First-principles data

At the PET-MAD-S 1.6 (machine-learned potential) level, copper phosphide (Cu$_{8}$P) in I4/mmm, #139 shows a formation energy of 0.01 eV per atom.
According to r²SCAN, the (001) surface of Ti3MoRh in Cmcm (4.4 Å film) has a surface energy of 2.19 J/m².
At the PET-OMat-S (machine-learned potential) level, ZrNb$_{3}$C$_{2}$N$_{2}$ in P4/mmm, #123 shows a formation energy of -0.93 eV per atom.
According to HSE, B$_{5}$N$_{4}$P in I$\bar{4}$m2, #119 (remark: doubtful: it includes the strain energy of another functional's geometry) has a formation energy of -0.82 eV per atom.
At the r²SCAN level, substitutional Hf on the Zr site (HfZr) (site 2 of 2) in strontium zirconium oxide (Sr$_{2}$Zr$_{3}$O$_{8}$) in C2/m, #12 (1/6 substitution) shows a lattice constant a of 11.86 Å, a lattice constant b of 6.564 Å, a lattice constant c of 5.491 Å, a mean distance from the doped site to its 6 nearest neighbours of 2.106 Å and a change in volume per atom of -0.242 %.
According to HISS+SOC, a (010)-oriented K$_{2}$PdF$_{3}$Br surface in Amm2, #38 (thickness t = 9.9 Å) has an ionization energy of 6.57 eV.
At the HSE level, barium strontium zirconium oxide (BaSr$_{5}$ZrO$_{8}$) in Immm, #71 shows a formation energy of -2.98 eV per atom.
According to GGA-PBEsol, substitutional Mg on the Sc site (MgSc) in Ba-Sc-Pt compound BaSc$_{2}$Pt$_{2}$ in I4/mmm, #139 (1/10 substitution) has a substitution energy of 0.24 eV.
At the vdW-DF-C09 level, a neutral missing Ag atom (VAg) in Sr-Ag compound Sr$_{3}$Ag$_{2}$ in R$\bar{3}$, #148 (30-atom supercell, Ag-rich conditions) (remark: doubtful: it includes the strain energy of another functional's geometry) shows a formation energy of 1.03 eV.
According to GAM, barium manganese sulfide (Ba$_{3}$Mn$_{2}$S$_{6}$) in Fmmm, #69 has a density of states within about 0.4 eV of the Fermi level of 0.343 states/eV per atom, a spin polarisation near the Fermi level of 76.38 % and a largest spin moment on one atom of 3.838 μB.
At the PET-OMat-S (machine-learned potential) level, the Ta-Nb-W-Mo compound Ta$_{2}$NbW$_{3}$Mo$_{6}$ in Immm, #71 shows a volume of 16.4 Å³ per atom.
According to HISS, a neutral Fe vacancy in ScFe4Ga4Al4 in I4/mmm (26-atom cell) has a density of states within about 0.4 eV of the Fermi level of 0.262 states/eV per atom, a spin polarisation near the Fermi level of -21.43 %, a net spin moment of the cell of 16.34 μB and a largest spin moment on one atom of 2.709 μB.
According to GGA-PBEsol, substitutional Mg on the In site (MgIn) (6-fold site) in ordered In$_{0.5}$Ga$_{0.5}$S$_{0.75}$Te$_{0.25}$ in Pm, #6 (1/8 substitution) has a substitution energy of -0.39 eV.
At the r²SCAN level, K substituting for Sr in SrZn2Al6 in P4/mmm (1 in 4) shows a density of states within about 0.4 eV of the Fermi level of 0.384 states/eV per atom.
At the PET-OMAD-S (machine-learned potential) level, the Ag-Cu compound AgCu$_{9}$ in P4/mmm, #123 shows a shear modulus (Hill average) of 47.92 GPa, a Young's modulus (Hill average) of 129.7 GPa, an elastic constant C11 of 220.9 GPa, an elastic constant C12 of 86.95 GPa, an elastic constant C13 of 135.8 GPa and an elastic constant C33 of 165.7 GPa.
At the GGA-PBEsol level, Hf$_{5}$ZrC$_{3}$N$_{3}$ in Amm2, #38 shows a density of states within about 0.4 eV of the Fermi level of 0.226 states/eV per atom.
At the r²SCAN level, a (111)-oriented surface of V-Pd compound VPd$_{3}$ in Pm$\bar{3}$m, #221 (thickness t = 11.1 Å) shows a surface energy of 1.60 J/m².
At the r²SCAN level, a (100)-oriented surface of Y-Fe-Ga compound Y$_{8}$FeGa$_{2}$ in C2/m, #12 (thickness t = 8.5 Å) shows a density of states within about 0.2 eV of the Fermi level of 0.616 states/eV per atom.
As measured, LaVO3 (Pnma) has an ordered moment of 1.3 μB (for V, roughly, by neutron scattering). At the HSE level, perovskite LaVO$_{3}$ in Pnma, #62 (remark: not the ground state) shows a largest spin moment on one atom of 1.514 μB.
According to GGA-PBEsol, a (11$\bar{2}$0)-oriented Ca$_{2}$NH surface in R$\bar{3}$m, #166 (thickness t = 10.6 Å) has a calculated smallest direct gap of 1.413 eV.
According to r²SCAN, lanthanum nickel zinc oxide (La$_{2}$NiZnO$_{6}$) in R$\bar{3}$, #148 has a calculated band gap of 1.19 eV.
At the r²SCAN level, the (10-10) surface of Cd3S2Se in P63mc (7.3 Å film) shows a calculated smallest direct gap of 1.810 eV.
According to GGA-PBEsol, a (001)-oriented surface of Ta-Rh compound TaRh$_{2}$ in Pnma, #62 (thickness t = 16.5 Å) has a density of states within about 0.2 eV of the Fermi level of 0.550 states/eV per atom.
According to optB86b-vdW, substitutional Cd on the Cu site (CdCu) in copper nitride (Cu$_{3}$N) in Pm$\bar{3}$m, #221 (1/24 substitution) (remark: doubtful: it includes the strain energy of another functional's geometry) has a substitution energy of 0.33 eV.